Hf-Ru compound HfRu (space group Pm-3m), with the lattice vectors of TiRu by PBEsol+SOC → DOS near EF (about ±0.2 eV) 0.231 states/eV per atom, avg. Fermi velocity vF 8.633 10⁵ m/s
ThCr2Si2-type BaNi2As2 by optB86b-vdW → DOS near EF (about ±0.2 eV) 0.758 states/eV per atom
sodium gallium telluride (NaGaTe2) (space group I-42d) by DFT (PBEsol) (remark: without LO-TO splitting) → highest-frequency Γ mode without LO–TO splitting 213 1/cm
hcp Ag (space group P63/mmc) by GFN1-xTB (tight binding) (remark: without LO-TO splitting) → highest-frequency Γ mode without LO–TO splitting 163 1/cm
8H-SiC, starting from P63mc structure 1 by PET-OMat-S (machine-learned potential) → E − EZB 2.24 meV/atom
nickeline (NiAs) (space group P63/mmc) by r2SCAN meta-GGA → V/N 14.1 Å^3/atom [experiment: volume 14.07 Å³/atom (diffraction)]
titanium niobium nitride (TiNbN2) (space group P-6m2) by r2SCAN meta-GGA → intrinsic resistivity at 300 K 69.5 μΩ·cm
lead silicide (Pb2Si) (space group Fm-3m) by DFT (PBE) → V/N 30.6 Å^3/atom
mercury beryllium sulfide (HgBeS2) (space group R3m) by DFT (PBEsol) → θD^el 274.6 K
calcium rhodium silicide (CaRh2Si2) (space group I4/mmm) by DFT-LDA → V/N 15.9 Å^3/atom
In-Au-Pd-Ag compound InAuPdAg (space group P3m1) by r2SCAN meta-GGA → lowest ω_opt(Γ) (< 0 if imaginary) 95.20 1/cm
InAl2As3 (space group P3m1), on the lattice of InAl2Sb3 by HSE06 hybrid DFT → calculated electronic band gap 0.20 eV
rocksalt LaTe (space group Fm-3m), at 3 GPa by r2SCAN meta-GGA → V/N 32.7 Å^3/atom [experiment: LaTe (Fm-3m) at ambient pressure: volume 33.11 Å³/atom (diffraction)]
AlBN2 (space group R3m), +0.8% (0001) biaxial strain by optB88-vdW → calculated electronic band gap 3.48 eV
ZrTiHf2N4 (space group I-4m2) by DFT (PBEsol) → intrinsic resistivity at 300 K 18.3 μΩ·cm
cesium zinc chloride (CsZnCl3) (space group Pm-3m) by PBEsol+D3 → calculated smallest valence-to-conduction band gap at the same k-point 1.679 eV
Ru-Al compound RuAl (space group R-3m) by DFT (PBEsol) → bulk modulus 221 GPa [experiment: RuAl (Pm-3m): bulk modulus 208 GPa (polycrystal, experimental column of Table 8)]
scandium indium aluminum nitride (Sc2InAlN4) (space group R3m) by DFT (PBEsol) (remark: without LO-TO splitting) → highest-frequency Γ mode without LO–TO splitting 675 1/cm
strontium calcium magnesium antimonide (SrCaMg4Sb4) (space group C2/m) by revTPSS → harmonic mean of the directional hole effective masses 0.235 m0, alloy formation enthalpy from the P-3m1 parent compounds CaMg2Sb2 and SrMg2Sb2 3.664 meV/atom
MgZnO2 (space group P-4m2), +1.6% biaxial strain in the (100) plane by DFT (PBEsol) → electron band mass 0.26 m0
fluorite-type NbH2 (space group Fm-3m), uniaxial strain ∥ [001]: -2.4% by DFT (PBEsol) → resistivity–mean free path product in the basal plane 7.621 10⁻¹⁶ Ω m², out-of-plane (c-axis) ρλ product 9.100 10⁻¹⁶ Ω m², E_strained − E_unstrained 2.665 meV/atom, applied uniaxial stress (σ > 0 for tension) -4.618 GPa
Ag-Al compound AgAl6 (space group R-3) by PET-MAD-S 1.6 (machine-learned potential) → V/N 16.0 Å^3/atom
gallium antimonide (GaSb), +1% (110) biaxial strain by DFT (PBEsol) → V/N 28.9 Å^3/atom
Li-Ag-In compound Li2AgIn (space group F-43m) by r2SCAN meta-GGA → DOS near EF (about ±0.2 eV) 0.310 states/eV per atom, avg. Fermi velocity vF 10.83 10⁵ m/s